Computed values

At the MACE-MPA-0 (machine-learned potential) level, cubic perovskite cesium lead fluoride (ε_biax = +2% in the (001) plane, all other strains zero) (remark: without LO-TO splitting) shows a highest phonon wavenumber at q = 0 (without LO–TO splitting) of 123 cm^-1.
In the lab, TiO2 (anatase, I41/amd) at ambient pressure shows a highest zone-centre phonon of 639 cm⁻¹ (powder, Raman). At the PBE level, anatase TiO2 (I41/amd) (at 4 GPa) (remark: without LO-TO splitting) shows a highest phonon wavenumber at q = 0 (without LO–TO splitting) of 618 cm^-1.
At the PET-OMat-S+D3(BJ) (machine-learned potential) level, ordered Cs0.5Rb0.5CaI3 (P4/mmm) (remark: without LO-TO splitting) shows a highest phonon wavenumber at q = 0 (without LO–TO splitting) of 190 cm^-1.
When SiO2 (P42/mnm) is measured, the highest zone-centre phonon is 966.2 cm⁻¹ (Raman). At the MACE-MPA-0 (machine-learned potential) level, high quartz (silica) (remark: without LO-TO splitting) shows a highest phonon wavenumber at q = 0 (without LO–TO splitting) of 1162 cm^-1.